DFT results

## AgInCuSn (Pm)
r2SCAN results
computed electronic band gap: 0.00 eV

## Hf3TiN4 (Pmm2), -2.25% uniaxial strain along [001], other dimensions held
r2SCAN results
remark: doubtful
N(E) within ~0.2 eV of EF: 0.281 states/eV per atom

## cubic Laves phase NaAu2, -1.5% (001) biaxial strain, out-of-plane dimension fixed
r2SCAN results
DOS at EF: 0.219 states/eV per atom
ΔE vs. the undeformed cell: 5.391 meV/atom
average in-plane stress (tensile positive): -2.991 GPa

## Al3AsSb2 (P3m1, trigonal), +4.5% [0001]/[1-100] shear strain
PET-MAD-S 1.6+D3(BJ) (machine-learned potential) results
ΔE vs. the undeformed cell: 4.587 meV/atom
tangential stress: 1.260 GPa

## Y2Ni2SiTe (R3m, rhombohedral), -3% biaxial strain parallel to (0001)
LDA results
atomic volume: 18.4 Å3/atom

## WNi2Cu (Fm-3m, cubic)
PBE results
E_form: 0.12 eV per atom

## SnGeSb2Te5 (Cm, monoclinic), uniaxially strained by +2% along [001], zero transverse strain
r2SCAN results
computed electronic band gap: 0.00 eV

## ordered Hf0.4Zr0.6S2 (C2/m, monoclinic)
SevenNet-l3i5 (machine-learned potential) results
remark: without LO-TO splitting
ω_max(Γ): 357 cm^-1

## antiperovskite Ca3PbO (Pm-3m, cubic), -1% uniaxial strain parallel to [110]
AM05 results
atomic volume: 22.3 Å3/atom
measured: unstrained Ca3PbO (Pm-3m): volume = 22.77 Å³/atom (diffraction)

## YAlN2 (P3m1)
GW (G₀W₀@PBE) results
computed electronic band gap: 2.53 eV

## t-Te, -2% biaxial strain parallel to (0001)
r2SCAN+D4 results
computed minimum direct energy gap: 0.184 eV
measured: unstrained Te (hexagonal, P3121): band gap = 0.34 eV

## ZrNbC2 (R-3m, rhombohedral)
r2SCAN results
DOS at EF: 0.307 states/eV per atom
average Fermi velocity: 7.260 10⁵ m/s